At the DFT (r2SCAN) level, Na2HfSeO6 (#148) shows a formation energy from the elements of -1.98 eV/atom. According to DFT (PBEsol), Ca3STe2 (#139) has a computed energy band gap of 1.34 eV. At the mBEEF level, PbSi2CGe2 (P3m1) (+3% biaxial strain in the (11-20) plane, other dimensions held) shows a DOS within ~0.2 eV of EF of 0.047 states/eV per atom, an E_strained − E_unstrained of 20.34 meV/atom and a ⟨σ∥⟩ (tension positive) of 5.297 GPa. According to PBEsol+D3, CaMgBiBr (#166) (remark: doubtful: it relaxed to a cell whose proportions differ from the given one's by over 8%) has a computed lowest direct band-gap energy E_dir of 1.427 eV. According to DFT (LDA), MgBiSbF8 (#8) has an electron effective mass m* of 1.63 m_e. At the PBEsol+DMFT level, MnPt2Ga (P4/mmm) (remark: not the ground state) shows a maximum long-time d-shell magnetic moment in the paramagnetic phase of 3.852 Bohr magnetons and a largest equal-time local magnetic moment of any d shell of 3.959 Bohr magnetons. According to r2SCAN+SOC, TiSi4TaC6 (#156) (+2.4% biaxial strain in the (10-10) plane) (remark: doubtful: the average over energy may be far from the value at the Fermi level itself, and can even change the other way) has a DOS within ~0.4 eV of EF of 0.175 states/eV per atom. According to Stillinger-Weber (force field), Cd3ZnTe4 (Pmm2) has a cell volume per atom of 32.5 Å^3/atom. At the DFT (LDA) level, ZnRh2 (#227) (on the lattice of MgRh2) (remark: doubtful) shows a magnetic moment per atom of 0.00 Bohr magnetons per atom. At the hybrid DFT (HSE06) level, SrGaB2O6 (#148) shows a DOS within ~0.2 eV of EF of 0.562 states/eV per atom. According to DFT (PBEsol), CaCu3 (#166) has a formation energy from the elements of -0.05 eV/atom. According to DFT (r2SCAN), LiBSnO4 (I-4) has a cell volume per atom of 11.1 Å^3/atom. At the DFT (r2SCAN) level, Hf4CN3 (#47) shows a cell volume per atom of 11.7 Å^3/atom. According to DFT (PBEsol), Li2CdGeS2Te2 (#42) has a cell volume per atom of 25.0 Å^3/atom. At the DFT (r2SCAN) level, Rb2SeCl4I2 (#139) shows an electron effective mass m* of 0.37 m_e. Measurements on IrGe (Pnma) find a volume of 15.37 Å³/atom (diffraction). According to hybrid DFT (HSE06), IrGe (#198) has a cell volume per atom of 14.3 Å^3/atom.